DFT results

With DFT (r2SCAN), we obtain for AgAsP4Si3Zn [P1, #1] a net spin moment of 0.00 μB/atom.
With DFT (r2SCAN), we obtain for the (101) surface of AgCs2Rb [P2_1/m, #11] an E_surf of 0.07 J/m2.
With r²SCAN+U, we obtain for AgCu4Na3O8 [P2/m, #10] a net spin moment of 0.00 μB/atom.
With hybrid DFT (HSE06), we obtain for Hf6O20SiSn3 [P2/c, #13] a calculated energy gap of 5.64 eV.
With DFT (r2SCAN), we obtain for CoNiPt [Ama2] a net spin moment of 1.06 μB/atom.
Calculations on Mg2PdSb [F-43m, #216] with G₀W₀@r²SCAN yield a G0W0 quasiparticle lifetime of electrons 2 eV above the Fermi level of 7.2 fs, a G0W0 electron inelastic scattering length at 2 eV of 6.6 nm, a G0W0 electron inelastic scattering length at 5 eV of 1.8 nm, a hot-hole lifetime at 2 eV (G0W0) of 8.0 fs and a hole IMFP at 2 eV (G0W0) of 4.3 nm.
With DFT (r2SCAN), we obtain for A15 Nb3Os [Pm-3n, #223] a volume per atom of 17.1 Å^3/atom. As measured, it has a volume of 16.79 Å³/atom (diffraction).
With DFT (r2SCAN), we obtain for Ba8GeMn [P4/nmm, #129] (wavelength: 555, thickness: 10) a minimum plasma energy over polarizations of 0.12 eV, a middle principal plasma frequency normalised by the highest of 1, a R(555 nm) of 49 %, a plasmonic quality factor −ε1/ε2 at 555 nm of 0.46, a L* colour parameter of 75 and an a* (CIE 1976 L*a*b*) of -1.
Calculations on Ga2Te5 [P2_1/c, #14] with strained cells' levels (r²SCAN, without spin-orbit coupling) yield a valence-band deformation potential of 2.4 eV.
With r²SCAN with spin-orbit coupling, we obtain for CsHgSb [I4/mmm] a Rashba-like share of the spin pattern at the bottom of the conduction band (r2SCAN meta-GGA) of 0.00 % and a r2SCAN VBM valley splitting of 0.000 meV.
With DFT (r2SCAN), we obtain for CaB2O4 [P21/c] a K0 of 169 GPa.
With r²SCAN+rVV10, we obtain for CaLa3Te4 [Pm-3m] a crystallographic density Dx of 6.01 g/cm^3, a formation energy ΔEcp relative to the most competing phases of 25 meV per atom, a cohesive energy Ec of 4.95 eV atom⁻¹ and a density of states at the Fermi energy of 0.51 per eV per atom.
Calculations on ClH4N [R3m, #160] with hybrid DFT (HSE06) yield a calculated minimum vertical gap between the valence and conduction bands of 6.33 eV.
Calculations on ZnInAl3As4Se [R3m] (temperature: 300) with DFT (r2SCAN) yield a c-axis lattice thermal conductivity at 300 K from the Boltzmann transport equation with r2SCAN of 9.86 W/m-K.
Calculations on BiCs4Dy3S6Se2 [R-3m, #166] with DFT (r2SCAN) yield an E_f of -1.80 eV atom⁻¹.
Calculations on the (101) surface of N3ScTi3 [Cm, #8] with DFT (r2SCAN) yield an E_surf of 1.77 J/m2.
Calculations on CuLi2S4V [P-42m, #111] (temperature: 300) with hybrid DFT (HSE06) yield a highest principal lattice thermal conductivity at 300 K from the Peierls–Boltzmann equation with the HSE06 hybrid functional of 9.99 W/m-K, a direction-averaged LTC in the isotopically pure limit at 300 K (phonon BTE at the HSE06 level) of 5.51 W/m-K, a HSE06-BTE ratio of four-phonon to total scattering for heat-conducting modes at T = 300 K of 21.7 %, a phonon mean free path at 50% cumulative lattice thermal conductivity at 300 K (BTE, HSE06) of 53.1 nm, a 300 K lattice thermal conductivity (LTC) along a from the Peierls–Boltzmann equation using HSE06 of 3.21 W/m-K and a κL along b at 300 K (BTE, HSE06) of 3.21 W/m-K.
With G₀W₀@r²SCAN, we obtain for Mg6NbO8 [Cmme] (gap: G0W0, wavelength: 589, thickness: 500) a calculated Eg (G0W0, target gap for shifting the spectrum) of 2.24 eV and a calculated electronic energy gap Eg in the G0W0 approximation of 2.24 eV.
Calculations on LiZr2RhIrCuSn2 [R3m] (temperature: 300) with r²SCAN+rVV10 yield a κL along the highest-κ direction at 300 K (r2SCAN, BTE) of 1.29 W/m-K, a directionally averaged lattice thermal conductivity κl at 300 K for a monoisotopic composition (Peierls–Boltzmann equation, r2SCAN) of 1.28 W/m-K, a four-phonon contribution to the total scattering rate of heat-carrying phonons at 300 K (BTE, r2SCAN) of 26.0 %, a phonon MFP at 50% of cumulative κL at 300 K from the Boltzmann transport equation with r2SCAN of 8.8 nm, a r2SCAN phonon thermal conductivity in the a direction at 300 K from Boltzmann transport theory of 1.29 W/m-K and a r2SCAN lattice thermal conductivity κL in the b direction at 300 K from the phonon Boltzmann equation of 1.29 W/m-K.
With r²SCAN+D4, we obtain for 2H-MoSe2 (temperature: 300) a c-axis lattice thermal conductivity at 300 K from the Boltzmann transport equation with r2SCAN of 2.24 W/m-K. As measured, MoSe2 (P63/mmc) has a thermal conductivity of 2.5 W/(m K) (along c, 295 K, time-domain thermoreflectance).
Calculations on AgHgRbTe2 [Pnma, #62] with HSE06+D3 yield an E_f of -0.56 eV atom⁻¹.
With r²SCAN, for the best-conducting or the mean polarisation, we obtain for GaNa8Pd [P4/nmm, #129] a lowest plasmon excitation energy (polarization-averaged or polarized along the best-conducting direction) of 6.21 eV.
With DFT (r2SCAN), we obtain for V3CuZn [P4/nmm] a rigidity modulus of 46 GPa and an E of 125 GPa.
Calculations on RuSi3Y [Cmmm, #65] with DFT (r2SCAN) yield an E_f of -0.62 eV atom⁻¹.
Calculations on ZrMo8O26 [P-1] with r²SCAN+rVV10 (remark: without LO-TO splitting) yield a top zone-centre optical mode of 1016 cm-1.
With r²SCAN+U, we obtain for MnNb2O6 [P4_2/mnm, #136] a crystallographic density Dx of 5.27 g/cm^3 and a formation energy ΔEcp relative to the most competing phases of 39 meV per atom. When MnNb2O6 (columbite, Pbcn) is measured, the density is 5.316 g/cm³ (X-ray density).
Calculations on HgBeTe2 [Pna21] with r²SCAN+rVV10 yield a crystallographic density Dx of 6.97 g/cm^3, a formation energy ΔEcp relative to the most competing phases of 14 meV per atom and a cohesive energy Ec of 2.71 eV atom⁻¹.
Calculations on β-FeO4S with HSE06, on the structure from r²SCAN+U, of the electrons alone, at long wavelengths yield a birefringence δ of 0.011 and an optical index n of 1.674.
Calculations on HfO4Sn [Cmmm, #65] (temperature: 300, grain: 20) with hybrid DFT (HSE06) yield a highest principal lattice thermal conductivity at 300 K from the Peierls–Boltzmann equation with the HSE06 hybrid functional of 48.32 W/m-K, a direction-averaged LTC in the isotopically pure limit at 300 K (phonon BTE at the HSE06 level) of 34.39 W/m-K, a HSE06-BTE ratio of four-phonon to total scattering for heat-conducting modes at T = 300 K of 3.4 %, a phonon mean free path at 50% cumulative lattice thermal conductivity at 300 K (BTE, HSE06) of 79.2 nm, a 300 K lattice thermal conductivity (LTC) along a from the Peierls–Boltzmann equation using HSE06 of 27.95 W/m-K and a κL along b at 300 K (BTE, HSE06) of 25.05 W/m-K.
With DFT (r2SCAN), we obtain for CdSe2SiTe2Zn [C2, #5] a net spin moment of 0.00 μB/atom.
Calculations on PbCd2TiO6 [R3] with DFT (r2SCAN) yield a net spin moment of 0.00 μB/atom.
With r²SCAN+U+rVV10, we obtain for the (40-1) surface of BCCuF4N2O [Cm, #8] (remark: may be polar) an E_surf of 0.18 J/m2.